According to r2SCAN+D3(BJ), a 2D form of SnSSe (+3% in-plane biaxial strain) has a directional harmonic mean hole mass ⟨1/mh*⟩⁻¹ of 0.587 m_e, a strain energy per atom of 18.80 meV/atom and a mean in-plane 2D stress (positive = tensile) of 2.439 N/m.

According to PET-MAD-S 1.6 (machine-learned potential), ordered Ta0.5Nb0.5Mo (space group P2/m) has a modulus of rigidity (Hill average) of 64.59 GPa, an E_Hill of 170.1 GPa, a VRH Poisson's ratio of 0.316, a polycrystalline longitudinal sound velocity of 4.567 km/s, an isotropic aggregate VS of 2.367 km/s and a θD from the mean sound velocity of 308.2 K.

In experiments on MnS (Fm-3m) at ambient pressure, the ordered moment is 4.54 μB (powder, for Mn, 4.2 K, neutron diffraction). According to LDA, MnS (space group P6_3/mmc) (at a pressure of 5 GPa) has a ⟨vF⟩ of 2.720 10⁵ m/s and a largest on-site spin moment of 3.827 μB.

At the PBEsol level, WReO6 (space group P4/mmm) (at a pressure of 9 GPa) shows a volume change of -3.232 %.